DFT results

[DFT-r2SCAN] CuAu-ordered CuInSe2, +3% biaxial strain in the (001) plane (remark: without LO-TO splitting): highest zone-center phonon = 196 cm-1 [measured: unstrained CuInSe2 (I-42d): highest zone-centre phonon = 212 cm⁻¹ (unpolarised far-infrared reflectivity)]
[HSE06+D3(BJ)] Na2ThBr3Cl3 [P31m, No. 157]: volume = 29.4 Å³/atom
[optB86b-vdW] LuSc3S3O4 [Amm2] (remark: doubtful: it includes the strain energy of another functional's geometry): energy of mixing from Lu4S3O4 and Sc4S3O4 in the Amm2 structure = 16.68 meV/atom
[DFT-HSE06] SrIrCd2 [Cm, No. 8]: computed band gap = 0.00 eV
[DFT-r2SCAN] Ti6PdIn [Pm-3, No. 200]: electron-phonon coupling constant λ = 0.431, electrons' mean free path at 300 K = 2.653 nm
[AM05] MgSiF6 [R-3, No. 148]: electron effective mass = 0.55 m_e
[PET-MAD-S 1.6 (machine-learned potential)] Cd2AsI [I-42d, No. 122]: shear modulus (Hill average) = 10.37 GPa, Young's modulus (Hill average) = 27.87 GPa, elastic constant C11 = 35.89 GPa, elastic constant C12 = 25.05 GPa, elastic constant C13 = 25.61 GPa, elastic constant C33 = 45.12 GPa
[DFT-r2SCAN] Al4Sb3As [P2_1, No. 4] (remark: doubtful: the gap is so narrow that the bands may be inverted): hole mass (harmonic mean over directions) = 0.114 m_e
[DFT-PBEsol] Ti2MoAu [Fm-3m, No. 225]: lowest optical phonon at the zone centre (negative if imaginary) = 161.3 cm⁻¹
[DFT-HSE06] OsSi2 [Fm-3m], on the lattice of FeSi2: lowest optical phonon at the zone centre (negative if imaginary) = 391.1 cm⁻¹
[DFT-HSE06] Mg4PtZnGe2 [P-6m2, No. 187]: lowest optical phonon at the zone centre (negative if imaginary) = -50.79 cm⁻¹
[DFT-HSE06] InAl2As2P [P3m1, No. 156]: computed band gap = 1.65 eV